When Ti2TaWN4 (space group P-6m2) is calculated with DFT (r2SCAN), the crystallographic density D_x is 10.62 g/cm3, the atomization energy per atom is 6.86 eV atom⁻¹ and the N(E_F) is 0.345 per eV per atom.
In the lab, LiAlO2 (P41212) shows a thermal conductivity of 13.5 W/(m K) (300 K, experimental value quoted from Ortiz et al.). When alpha-lithium aluminum oxide (space group R-3m) (temperature: 300) is calculated with DFT (r2SCAN), the lattice thermal conductivity along the most conductive direction at 300 K (BTE, r2SCAN) is 30.38 W/m-K, the mean κ_lat at 300 K with no phonon–isotope scattering (r2SCAN phonon BTE) is 24.83 W/m-K, the four-phonon scattering fraction for heat-carrying modes at 300 K from the Boltzmann transport equation with r2SCAN is 15.3 %, the mean free path above which phonons carry half of the heat at 300 K (Boltzmann transport, r²SCAN) is 15.8 nm, the κ_lat along the a axis at 300 K from the phonon Boltzmann equation in r2SCAN is 30.38 W/m-K and the lattice thermal cond. κ_latt ∥ b (T = 300 K, r2SCAN, Boltzmann eq.) is 30.38 W/m-K.
We ran r2SCAN+rVV10 on the (11-2) surface of K2PrSbS4 (space group Cm) (remark: perhaps lowered by a distortion) and found that its surface energy per unit area is 0.38 J/m^2.
Measurements on Zr (α (hcp), P63/mmc) find a mean surface energy of 1.9 J/m². We ran r2SCAN+D4 on the (11-23) surface of Zr (space group R-3m) and found that its surface energy per unit area is 1.81 J/m^2.
When Y2Si2O7 (space group C2/m) (temperature: 300) is calculated with Boltzmann equation in PET-MAD, on a structure that the potential relaxed and DFT didn't, the proportion of lattice thermal conductivity due to interband phonon tunnelling at 300 K (Boltzmann transport, machine-learned interatomic potential) is 3.20 %, the 4-phonon scattering normalised by total scattering for heat-transporting modes at 300 K (phonon Boltzmann equation, MLFF) is 11.0 %, the κ-weighted median phonon MFP (MLIP, BTE, 300 K) is 36.7 nm, the κ_L along a at 300 K (MLIP, BTE) is 11.06 W/m-K, the κ_ph,b (300 K, MLIP + BTE) is 6.55 W/m-K and the MLIP-based BTE lattice thermal conductivity along c at 300 K is 8.02 W/m-K.
We ran DFT (r2SCAN) on the (1 1 2) Y2LaC6 surface (space group C2/m) and found that its workfunction is 2.37 eV.
When AlP (space group Ima2) is calculated with DFT (r2SCAN), the magnetic moment per atom is 0.00 Bohr magnetons per atom.
When Tl2SiTe3 (space group P-1) is calculated with hybrid DFT (HSE06), the calculated direct gap E_g^dir is 1.26 eV.
When Bi4HfBa4 (space group P-43n) is calculated with hybrid DFT (HSE06), the calculated direct gap E_g^dir is 1.43 eV.
When LiSbO2 (space group C2/c) is calculated with HSE06 with spin-orbit coupling where it matters, at 300 K, the density of states effective mass of holes calculated with the HSE06 hybrid functional is 5.91 m_0.
When YPtAsO6 (space group P312) is calculated with a learned potential, quasi-harmonic to first order, on a structure that the potential relaxed and DFT didn't, the MLIP-predicted c-axis CTE at 300 K is 4.0 ppm/°C.
When Na4B5C5 (space group Cm) is calculated with DFT (PBEsol), the logarithmic average phonon frequency ω_log is 54.4 meV, the λ_L (clean limit) is 75 nm, the coherence length ξ of the defect-free superconductor is 10 nm, the superconducting gap anisotropy on the Fermi surface is 170 % and the product λ⟨ω²⟩ of EPC constant and mean square phonon frequency is 4723 meV².